| crystal | symmetry | case | functional | remark | atomic volume [Å³ per atom] | experimental value |
|---|---|---|---|---|---|---|
| Hf3ZrS3Se5 | P3m1 | +1.2% biaxial strain parallel to (0001) | PBE+D3(BJ) | - | 24 | - |
| MgGe2O5 | Cmcm | at 5 GPa | DFT (PBEsol) | - | 10 | - |
| TmMn2Si | P63/mmc | - | DFT (PBE) | - | 15 | - |
| Dy2O3 | P-3m1 | - | SevenNet-0 (machine-learned potential) | - | 14 | Dy2O3 (Ia-3): volume 15.01 Å³/atom (diffraction) |
| tetragonal LaNbO4 | - | +0.75% biaxial strain parallel to (001) | PET-OMAD-S (machine-learned potential) | - | 14 | unstrained LaNbO4 (C2/c): volume 13.95 Å³/atom (diffraction) |
| Ti3B2Si | P6_3/mmc | - | PET-OMAD-S (machine-learned potential) | - | 13 | - |
| BaSrHf2O6 | P4/mmm | uniaxial [001] strain of -2% | DFT (PBEsol) | - | 14 | - |
| β-Ag2Te | P21/c | - | PET-OMAD-S (machine-learned potential) | - | 22 | volume 22.61 Å³/atom (diffraction) |
| SiWO5 | I4mm | at 9 GPa | MACE-MPA-0 (machine-learned potential) | - | 14 | - |
| InGaTe2 | P-6m2 | - | DFT-LDA | - | 32 | - |
| CdZnSSe | P3m1 | +2% biaxial strain parallel to (0001) | PET-OMat-S (machine-learned potential) | - | 26 | - |
| InSc2AlN4 | P-4m2 | - | DFT-LDA | - | 13 | - |
| RuMoN2 | P4/mmm | - | MACE-MPA-0 (machine-learned potential) | - | 10 | - |
| In2Al4N5Sb | P3m1 | -2% biaxial strain in the (0001) plane | DFT-LDA | - | 14 | - |
| KBiSn2O6 | Pmm2 | - | MACE-MPA-0 (machine-learned potential) | - | 14 | - |
| h-BN | - | uniaxial [1-100] strain of -3% | rev-vdW-DF2 | - | 9 | unstrained BN (P63/mmc): volume 9.04 Å³/atom (diffraction) |
| HfZrSiO6 | P3m1 | - | DFT (PBE) | - | 10 | - |
| YLuSi2O7 | C2 | uniaxial [001] strain of +2% | DFT (PBE) | - | 13 | - |
| Cu2InAlO4 | P-31m | - | SevenNet-l3i5 (machine-learned potential) | - | 12 | - |
| BeCdHgSe3 | P3m1 | - | PET-OMat-S (machine-learned potential) | - | 26 | - |
| Ta2NbN3 | P-62m | - | r2SCAN meta-GGA | - | 11 | - |
| CsCl-type NiSi | - | - | PET-OMat-S (machine-learned potential) | - | 11 | NiSi (Pnma): volume 12.15 Å³/atom (diffraction) |
| TiSeS | P-3m1 | uniaxial [11-20] strain of +0.8% | GFN1-xTB (tight binding) | doubtful: it relaxed to a cell whose proportions differ from the given one's by over 8% | 18 | - |
| FeCoAgPb | F-43m | at 3 gigapascals | CHGNet 0.3.0 (machine-learned potential) | - | 16 | - |